| Compound | Space group | System | experiment | Method | Remark | Result |
|---|---|---|---|---|---|---|
| monoclinic ordered PtGe0.25Si0.75 | Pm | lattice fixed to that of Ni4GeSi3 | - | PBE | - | average DOS within approximately ±0.2 eV of the Fermi level 0.189 states/eV per atom |
| tetragonal BaMgBiCl | P4/nmm | - | - | RPBE | - | V/N 38.0 Å³/atom |
| cubic Li2MgPb | Fm-3m | - | - | MS2 | - | theoretical E_gap 0.00 eV |
| Li3FeN2 | Ibam | - | - | PBE | - | average DOS within approximately ±0.4 eV of the Fermi level 0.343 states/eV per atom; near-EF spin polarization -41.00 %; maximum spin magnetic moment on a single atom 0.763 μ_B |
| zinc-blende beryllium monoxide | - | ε_biax = -1.6% in the (111) plane | unstrained BeO (P63mc): static permittivity = 6.5 (ceramic, at 1 MHz) | PBE | - | ε(0) 7.0 |
| WTe2 (tungsten(IV) telluride) | - | 2D slab | - | PBE | - | WF 4.36 eV |
| Cs2InAgCl6 double perovskite | Fm-3m | - | - | PBEsol | - | theoretical lowest direct bandgap 0.788 eV |
| hexagonal Ca3SSe2 | P-6m2 | P-6m2 site ordering, fraction of unlike pairs = 38% | - | HSE06@PBE | - | theoretical E_gap 3.31 eV |
| cubic CoNiAl | F-43m | - | - | LAK | - | net magnetic moment μ 0.73 Bohr magnetons per atom |
| orthorhombic Cr3AlB4 | Pmmm | - | - | LDA | - | average DOS within approximately ±0.2 eV of the Fermi level 0.465 states/eV per atom |
| LiZnP | F-43m | - | a = 5.78 Å (antifluorite type) | LDA | - | calculated density 3.885 g/cm^3; mean nearest-neighbor separation 2.429 angstrom; length of lattice vector a 5.611 angstrom; average of the 8 shortest interatomic distances from the P site 2.429 angstrom |
| hexagonal TaReS4 | P-6m2 | - | - | rVV10 | - | net magnetic moment μ 0.04 Bohr magnetons per atom |
| HfN | Fm-3m | on the lattice of NbN | - | r²SCAN | - | average DOS within approximately ±0.2 eV of the Fermi level 0.272 states/eV per atom; average band velocity magnitude at EF 11.84 10⁵ m/s |
| polar orthorhombic zirconium oxide | - | +2.4% strain along [100], no Poisson relaxation | - | r²SCAN | - | mean nearest-neighbor separation 2.070 angstrom; shortest Zr–X distance (X in the first shell) 2.042 angstrom; longest Zr bond length in the first coordination shell 2.354 angstrom |
| trigonal SnSi2C3 | P3m1 | - | - | PBEsol | - | theoretical lowest direct bandgap 2.416 eV |
| monoclinic Co5SbO12 | C2/m | applied [010]–[001] shear of +2.25% | - | PBE+D3(BJ) | - | net magnetic moment μ 0.22 Bohr magnetons per atom |
| tetragonal ordered W0.5Mo0.5O3 | P4/mmm | - | - | revTPSS | - | theoretical lowest direct bandgap 0.230 eV |
| monoclinic NaLiLa2Sn4O12 | Pm | - | - | WC | - | theoretical lowest direct bandgap 2.334 eV |
| BeFeNi2 | P4/mmm | +2.25% biaxial strain in the (001) plane, other dimensions held | - | optB88-vdW | - | net magnetic moment μ 0.83 Bohr magnetons per atom |
| tetragonal PbCaHf2O6 | P4/mmm | - | - | LDA | without LO-TO splitting | ω_max(Γ) 833 cm⁻¹ |
| orthorhombic ordered Zr0.25Ti0.75O2 | C222 | under uniaxial strain of +1% in the [001] direction | - | PBE | - | E_strain 0.565 meV atom⁻¹; σ (uniaxial, tension positive) 1.486 GPa |
| AuCd | P-6m2 | - | - | PW91 | doubtful: it includes the strain energy of another functional's geometry | total-energy difference E − E_Pmma 58.06 meV atom⁻¹ |
| rhombohedral CuSbS2 (copper antimony disulphide) | R-3m | - | CuSbS2 (orthorhombic chalcostibite, Pnma): highest zone-centre phonon = 332 cm⁻¹ (film, Raman spectroscopy) | PBEsol | without LO-TO splitting | ω_max(Γ) 266 cm⁻¹ |
| tetragonal Mn6ZnGeC2 | P4/mmm | +1.5% strain along [001], no Poisson relaxation | - | LDA | - | average DOS within approximately ±0.2 eV of the Fermi level 0.853 states/eV per atom; near-EF spin polarization -21.35 %; maximum spin magnetic moment on a single atom 1.651 μ_B; E_strain 3.499 meV atom⁻¹; σ (uniaxial, tension positive) 7.058 GPa |